{"formula": "WRuN", "sg": "P4/nmm", "xc": "vdW-DF", "theoretical E_gap [eV]": 0.0}
{"formula": "B4SbP3", "sg": "P-43m", "xc": "PBEsol", "isotropic average of the lattice thermal conductivity tensor at 300 K [W/(m K)]": 156.3, "average lattice thermal conductivity of the isotopically pure crystal at 300 K [W/(m K)]": 186.4}
{"formula": "GaAl2P2Sb", "sg": "P3m1, No. 156", "case": "uniaxial strain ∥ [0001]: +1%", "xc": "PBEsol", "mean strain normal to the load axis [%]": -0.201}
{"formula": "perovskite KMgF3", "sg": "Pm-3m, No. 221", "xc": "HSE06@PBE", "theoretical E_gap [eV]": 9.5}
{"formula": "RbLi3I4", "sg": "Pm-3m", "xc": "rev-vdW-DF2", "atomic volume [Å³/atom]": 35}
{"formula": "ScAlAs2", "sg": "P-4m2", "xc": "r²SCAN", "atomic volume [Å³/atom]": 26}
{"formula": "Sc2C", "sg": "R-3m, No. 166", "xc": "r²SCAN", "atomic volume [Å³/atom]": 18}
{"formula": "NaCl-type SrSe", "case": "under +2.25% shear between [001] and [110]", "lab value": "unstrained SrSe (NaCl type, Fm-3m): optical gap 3.73 eV (300 K, absorption edge)", "xc": "HSE06@PBE", "theoretical E_gap [eV]": 3.0}
{"formula": "ordered Ge0.25Si0.75", "sg": "P3m1, No. 156", "xc": "PBEsol", "incompressibility [GPa]": 87}
{"formula": "face-centered cubic Zr", "lab value": "Zr (hcp, P63/mmc): shear modulus 36 GPa (polycrystal, commercially pure grade 702, may contain Hf), Young's modulus 96 GPa", "xc": "r²SCAN", "electronic density of states near the Fermi level (within about 0.2 eV) [states/eV per atom]": 1.407, "⟨vF⟩ [10⁵ m/s]": 5.006, "Hill shear modulus [GPa]": 33.93, "Young's modulus (Voigt–Reuss–Hill average) [GPa]": 90.31, "stiffness matrix element C11 [GPa]": 113.8, "stiffness matrix element C12 [GPa]": 76.68}
{"formula": "zincblende InP", "case": "uniaxial strain ∥ [001]: +1.5%", "xc": "rev-vdW-DF2", "energy difference ΔE with respect to the unstrained lattice [meV per atom]": 0.992, "uniaxial stress (tension positive) [GPa]": 0.816}
{"formula": "Pt", "sg": "Fm-3m, No. 225", "case": "external pressure of 3 GPa", "lab value": "Pt (Fm-3m) at ambient pressure: resistivity 10.5 μΩ cm (polycrystal, 293 K, handbook value)", "xc": "PBEsol", "bulk resistivity at room temperature [micro-ohm cm]": 8}